compound; space group; case; lab value; method; remark; result
Y2RhAu; Fm-3m; -; -; PBE; -; V/N 21.8 Å³ per atom
antiperovskite Sc3InC; -; -; -; r2SCAN; -; V/N 18.8 Å³ per atom
Na2MoO3S; P2_1/m; -; -; r²SCAN+rVV10; -; magnetization M 0.00 μB/atom
LuCuSi; P63/mmc; -; -; r²SCAN, for the best-conducting or the mean polarisation; above a zero of ε1 at 0.64 eV that is too damped to count; lowest plasmon energy (best-conducting or mean polarization) 16.18 eV
Bi2S3; P6_3mc; -; Bi2S3 (Pnma): band gap 1.3 eV (direct); r²SCAN+D4; -; calculated band gap 1.09 eV
WNiB2; Pnma; -; -; r2SCAN; -; magnetization M 0.00 μB/atom
SrPtAs; I4_1md; -; -; r²SCAN, from the optical spectrum; -; plasma frequency ωp of the free electrons 3.63 eV
LiNiO2; P21/c; -; LiNiO2 (R-3m): formation enthalpy -593.2 kJ/mol, or -1.537 eV/atom (powder, 298 K, high-temperature oxide melt drop solution calorimetry); r²SCAN+U; -; formation enthalpy -1.51 eV per atom
LiSnSb; F-43m; wavelength: 300, thickness: 10; -; PBEsol; -; "minimum plasma frequency over polarization directions 2.11 eV; photon-energy span of the optically clear window above the lowest-lying plasmon mode 0.00 eV; reflectivity at 300 nm 60 %; plasmonic quality factor −ε1/ε2 at 300 nm 1.65; lightness index L* 96; red–green coordinate a* 0.00"
PbICl3; C2/m; -; -; DD-RSH-CAM with spin-orbit coupling; -; calculated bandgap difference (lowest direct − fundamental, DD-RSH-CAM) 0.02 eV
TlBH4; P63mc; -; -; r2SCAN; -; formation enthalpy -0.07 eV per atom
HgNbO3; P-3; -; -; G0W0@r²SCAN (with r²SCAN's spin-orbit coupling added); -; "calculated G0W0+SOC direct band gap 4.17 eV; calculated energy of the minimum direct gap above Eg in G₀W₀ with SO coupling 0.42 eV"
Sr3SnTe4; Fmm2; -; -; r²SCAN+rVV10; -; "mass density 5.10 g/cc; cohesive energy 3.99 eV per atom"
Na2SiP2; Ibam; -; -; r²SCAN+rVV10; -; total (electronic + ionic) dielectric constant 12.8
CaLaH5; R3m; -; -; r2SCAN; -; "mass density 3.60 g/cc; E_hull (compound itself excluded from the hull) 24 meV atom⁻¹; cohesive energy 3.19 eV per atom"
ZrNbS6; Pm; -; -; r2SCAN; -; formation enthalpy -1.14 eV per atom
SrPa2Pt3P3; P-6m2; -; -; r2SCAN; -; formation enthalpy -1.27 eV per atom
Hg3TaOF5; P1; -; -; r²SCAN+rVV10; -; magnetization M 0.00 μB/atom
MgMn2As2; P-3m1; -; -; r2SCAN; -; "m*_DOS,e 3.13 m_e; effective electron mass mn* in the direction of lowest mass 1.18 m_e; electron effective mass in the heaviest direction 1.23 m_e; energy separation to the next conduction band at the CBM 0.66 eV; DOS effective mass md* for holes 1.41 m_e; hole effective mass in the lightest direction 0.31 m_e"
Na5GeP3O12; R32; -; -; PET-MAD, harmonic, on a structure that the potential relaxed and DFT didn't; -; "lowest zone-center optical phonon frequency (MLIP, imaginary shown as negative) 59 cm^-1; ML-potential frequency of the top Gamma-point phonon excluding the LO shift 1153 cm^-1; lowest cell-doubling zone-boundary phonon frequency (MLIP, imaginary modes shown as negative) 14 cm^-1; most negative phonon frequency (MLIP, 0 if no imaginary modes) 0 cm^-1; maximum phonon frequency (machine-learning potential) 1170 cm^-1; mean phonon frequency ⟨ω⟩ (MLIP) 430 cm^-1"
ThIrGe; P-62m; -; -; phonons alone in PBEsol, at 300 K; -; electron mean free path at 300 K 11.9 nm
MgZrPt; F-43m; -; -; PBEsol; -; "largest atom-resolved magnetic moment 0.22 μB; saturation magnetisation μ_0M_s 0.10 T; spin polarization ratio at the Fermi energy (absolute value) 18 %"
Na5(CN2)2(N3); I4/mmm; -; -; r2SCAN; -; magnetization M 0.00 μB/atom
HfZrSiI2; P3m1; -; -; r²SCAN+rVV10; -; formation enthalpy -0.94 eV per atom
NbO(PO4); P4/n; -; -; DD-r²SCANH with spin-orbit coupling; -; calculated band gap 6.19 eV
Sr2NH; R-3m; -; -; DD-r²SCANH with spin-orbit coupling; -; calculated band gap 3.27 eV
LaLuHgCd; F-43m; -; -; r2SCAN; -; formation enthalpy -0.41 eV per atom
Tl4CaBr6; C2/m; -; -; r²SCAN+rVV10; -; formation enthalpy -1.29 eV per atom
LaLuSe3; Cmcm; -; -; HSE06; -; calculated smallest direct gap 1.65 eV
BaCa2Cu6Zn9; P6/mmm; -; -; r2SCAN; -; V/N 16.9 Å³ per atom
SrBe2As2; I4/mmm; temperature: 300, grain: 50; -; Boltzmann equation in PET-MAD, on a structure that the potential relaxed and DFT didn't; -; "MLIP-BTE fraction of phonon thermal conductivity arising from intermode tunneling at 300 K 2 %; Γ_4ph/Γ_total of heat-carrying modes (300 K, BTE, ML potential) 15 %; MFP below which phonons contribute 50% of κ_lat at 300 K (ML potential, BTE) 16.8 nm; κl,avg (grain size 50 nm, 300 K, MLIP-BTE) 5.34 W/(m·K)"
PtF4; Fdd2; -; formation enthalpy -681.2 kJ/mol (at 298 K, by solution calorimetry); r²SCAN+rVV10; -; formation enthalpy -1.46 eV per atom